Crystal, Space group, Case, Functional, Remark, Result, expt.
ordered Ge0.25Si0.75, "P-6m2, no. 187", -3% biaxial strain in the (0001) plane, HSE, -, theoretical smallest direct gap 1.988 eV, -
Cs2Y2S3Te, P3m1, -1.5% biaxial strain in the (0001) plane, r²SCAN, -, volume 30.8 Å³/atom, -
ZrVGe, P4/nmm, -, revTPSS, -, density of states within about 0.2 eV of the Fermi level 0.464 states/eV per atom, -
Nb4MoC2N3, P-6m2, -, MACE-MPA-0 (machine-learned potential), without LO-TO splitting, highest zone-center phonon 595 cm-1, -
TiSi3C4, P-4m2, -, SevenNet-0 (machine-learned potential), -, elastic constant C44 97.13 GPa; Poisson's ratio (Hill average) 0.319; longitudinal speed of sound in a polycrystal 9.602 km/s; transverse speed of sound in a polycrystal 4.947 km/s; elastic Debye temperature 740.3 K, -
MgLaGa2, "P4/mmm, no. 123", -, HSE, -, formation energy -0.45 eV/atom, -
ZnSe, "P4_2/mnm, no. 136", -, Stillinger-Weber (force field), -, volume 25.2 Å³/atom, ZnSe (F-43m): volume = 22.55 Å³/atom (diffraction)
ordered CdS0.5Te0.5, "Pmn2_1, no. 31", -, GGA-PBEsol, -, theoretical band gap 0.33 eV, -